The (110) surface of B2 MgAu (Pm-3m) (4.6 Å film) was studied in DFT (PBEsol) (remark: doubtful), where its N(E) within ~0.2 eV of EF equals 0.440 states/eV per atom.
Within DFT-LDA, the β-cuprous mercuric iodide(101) surface (t_film = 5.4 Å) is found to have a valence band maximum below the vacuum level of 5.35 eV.
Within DFT (PBEsol), the TiIrSi₂(010) surface (No. 11) (t_film = 6.0 Å) is found to have a calculated band gap Eg of 0.00 eV.
Within DFT (PBEsol), Cu substituting for Ni in NiO (R-3m) (1 in 14) is found to have a calculated largest gap near EF of 0.256 eV and a calculated energy gap between occupied and unoccupied states of 0.000 eV. Measurements on undoped NiO (R-3m) find a band gap of 4.0 eV (powder, O K-edge x-ray emission and absorption).
Within r2SCAN meta-GGA, the Heusler TiNi₂Al(110) surface (t_film = 8.3 Å) (remark: doubtful: it includes the strain energy of another functional's geometry) is found to have a specific surface energy of 2.00 J m⁻².
Within DFT (PBE), an atomically thin sheet of Nb₃VS₄Se₄ (remark: doubtful: the cell and its end members may not have kept one structure) is found to have an enthalpy of mixing from the two-dimensional end members VSSe and NbSSe of the same structure type of 3.325 meV/atom.
Within SevenNet-l3i5 (machine-learned potential), the Cu₂GaAlO₄(112̄0) surface (No. 164) (t_film = 4.4 Å) is found to have a specific surface energy of 1.09 J m⁻².
Within r2SCAN+D3(BJ), the Sc₃AlN₄(010) surface (No. 12) (t_film = 7.7 Å) is found to have a conduction band minimum below the vacuum level of 2.65 eV.
Within PET-OMAD-S (machine-learned potential), Sr₃Zn₆AsP₂Sb₃ (No. 157) is found to have a G_VRH of 21.72 GPa, an E_Hill of 57.48 GPa, a highest Γ-point phonon frequency of the simulation cell of 251.9 1/cm, a mixing energy relative to SrZn₂AsSb and SrZn₂PSb in the P3m1 structure of -0.398 meV/atom, a ν (Hill average) of 0.323 and a polycrystalline P-wave velocity of 3.892 km s⁻¹.
Within LDA (VWN), NiRu (No. 123) is found to have a calculated band gap Eg of 0.00 eV.
A carbon-on-phosphorus substitution in Al₄P₃N (No. 215) (substitution level 1/12) was studied in DFT-LDA (remark: doubtful: it includes the strain energy of another functional's geometry), where its substitution energy equals 1.99 eV.
Within DFT (PBE), Hf2Mo2CN (Cmmm) is found to have a calculated band gap Eg of 0.00 eV.